{"formula": "AgNiIn2", "sg": "Pmm2", "case": "at 16 GPa", "xc": "DFT (r2SCAN)", "unit-cell edge length a [Å]": 2.966, "cell parameter along the b axis [Å]": 4.118, "lattice parameter c [Å]": 5.259, "calculated density [g/cm³]": 10.24, "mean distance to the closest neighbouring atom [Å]": 2.671}
{"formula": "NaLaAg2Zn2", "sg": "Cm", "xc": "DFT-PBEsol", "shortest La nearest-neighbour distance [Å]": 3.082, "distance from lanthanum to the furthest atom in its first coordination sphere [Å]": 3.774}
{"formula": "trigonal CdAs₂O₆", "sg": "P-31m", "xc": "PET-OMat-S (machine-learned potential)", "elastic tensor component C44 [GPa]": 36.24, "ν_H": 0.300, "longitudinal sound speed in the polycrystalline material [km/s]": 6.022, "S-wave velocity of the polycrystalline material [km/s]": 3.216, "Debye temperature Θ_D from the average sound velocity [K]": 472.0}
{"formula": "tetragonal NaMgSb", "sg": "P4/nmm", "case": "-3.6% biaxial strain in the (001) plane", "xc": "PBE0@PBE", "theoretical lowest direct band-gap energy E_dir [eV]": 2.383}
{"formula": "trigonal Mg₂Cu₄S₃Se₃", "sg": "P3m1", "xc": "DFT (r2SCAN)", "volume per atom [Å^3/atom]": 20.4}
{"formula": "hexagonal HCdOCl", "sg": "P6₃mc", "case": "+2.4% uniaxial strain along [11-20]", "xc": "PBE0@PBE", "theoretical lowest direct band-gap energy E_dir [eV]": 4.560}
{"formula": "trigonal Pt₂Al₃", "sg": "P-3m1", "case": "-0.8% biaxial strain in the (0001) plane", "xc": "DFT-PBEsol", "theoretical energy band gap [eV]": 0.00}
{"formula": "monoclinic ZrSi₃Ge₄", "sg": "Cm", "xc": "DFT-PBE", "theoretical energy band gap [eV]": 0.00}
{"formula": "orthorhombic Hg₃SSeTe", "sg": "Imm2", "xc": "DFT-PBEsol", "volume per atom [Å^3/atom]": 29.6}
{"formula": "trigonal Co₂NiSi₆", "sg": "P-3m1", "case": "+3.6% shear strain between [1-100] and [11-20]", "xc": "optB88-vdW", "density of states within about 0.2 eV of the Fermi energy [states/eV per atom]": 0.253, "E_strain [meV atom⁻¹]": 3.721, "shear stress [GPa]": 2.634}
{"formula": "monoclinic Ba₂BiVO₆", "sg": "Pm", "xc": "hybrid DFT (HSE06)", "total magnetic moment per atom [Bohr magnetons per atom]": 0.08}
{"formula": "wurtzite InP", "case": "+1.6% uniaxial strain along [1-100]", "xc": "SevenNet-l3i5 (machine-learned potential)", "E_strain [meV atom⁻¹]": 1.913, "uniaxial stress σ (positive in tension) [GPa]": 1.424}
{"formula": "monoclinic Li₂TaNbO₆", "sg": "C2", "xc": "DFT-PBE", "effective mass of electrons [m_e]": 1.82}
{"formula": "rhombohedral CdZnO₂", "sg": "R3m", "xc": "PET-MAD-S 1.6 (machine-learned potential)", "volume per atom [Å^3/atom]": 13.9}
{"formula": "orthorhombic HfGe₃O₈", "sg": "Cmmm", "case": "-2.4% biaxial strain in the (001) plane", "xc": "DFT-PBEsol", "E_strain [meV atom⁻¹]": 14.73, "avg. in-plane stress (+ = tension) [GPa]": -9.628}
{"formula": "ZnGeO₃ ilmenite", "case": "at 4.5 GPa", "xc": "DFT-PBEsol", "hole effective mass m_h* harmonically averaged over directions [m_e]": 2.066}
{"formula": "rhombohedral MgZnO₂", "sg": "R-3m", "xc": "SevenNet-l3i5+D3(BJ) (machine-learned potential)", "energy per atom referenced to the C2/m atomic arrangement [meV atom⁻¹]": 2.120}
{"formula": "Ta2O5", "sg": "Pmm2", "case": "+1.2% biaxial strain in the (001) plane", "experiment": "unstrained Ta2O5 (Amm2): band gap = 4.0 eV (powder, diffuse reflectance)", "xc": "DFT-PBEsol", "theoretical lowest direct band-gap energy E_dir [eV]": 2.532}
{"formula": "Zn5Pb", "sg": "R32", "xc": "DFT-PBE", "calculated density [g/cm³]": 7.522, "mean distance to the closest neighbouring atom [Å]": 2.697, "unit-cell edge length a [Å]": 4.689, "lattice parameter c [Å]": 18.58, "avg. NN distance at the Pb site (6 neighbors) [Å]": 2.859}
{"formula": "rhombohedral GeScSbTe₄", "sg": "R3m", "case": "+1.6% biaxial strain in the (0001) plane", "xc": "DFT (LDA)", "E_strain [meV atom⁻¹]": 3.281, "avg. in-plane stress (+ = tension) [GPa]": 1.180}
{"formula": "Ge3Si3N8", "sg": "P-6", "case": "-0.8% biaxial strain in the (0001) plane", "xc": "DFT-PBEsol", "volume per atom [Å^3/atom]": 11.2}
{"formula": "orthorhombic PbMnCl₆", "sg": "Pmma", "xc": "rVV10", "volume per atom [Å^3/atom]": 26.7}
{"formula": "monoclinic ScInGa₂Al₂N₆", "sg": "Cm", "case": "+1% biaxial strain in the (100) plane", "xc": "DFT (r2SCAN)", "E_strain [meV atom⁻¹]": 2.196, "avg. in-plane stress (+ = tension) [GPa]": 3.029}
{"formula": "orthorhombic SnSi₄Ge₅", "sg": "Imm2", "xc": "MACE-MPA-0 (machine-learned potential)", "ΔE_f [eV per atom]": 0.05}